DFT results

| Compound | Symmetry | Case | experimental value | Functional | Atomic volume [Å³/atom] |
|---|---|---|---|---|---|
| NaBeAs | P63/mmc | - | volume 18.85 Å³/atom (diffraction) | PET-MAD-S 1.6 (machine-learned potential) | 18.7 |
| 1T-VS$_2$ | - | +2.4% strain applied along the [11$\bar{2}$0] axis | - | HSE06+D3(BJ) | 16.7 |